DFT results

Formula  Space group  System  Theory  Remark  Result  observed
InP  -  uniaxially strained by -2% along [111]  Vashishta (force field)  without LO-TO splitting  highest-frequency Γ mode without LO–TO splitting 329 1/cm  unstrained InP (zinc blende (B3), F-43m): highest zone-centre phonon 306.9 cm⁻¹ (confocal micro-Raman)
K2Mg2SbP  Imma  -  DFT-r2SCAN  doubtful: it includes the strain energy of another functional's geometry  KMgSb–KMgP mixing energy (P4/nmm endmembers as reference) 19.4 meV/atom  -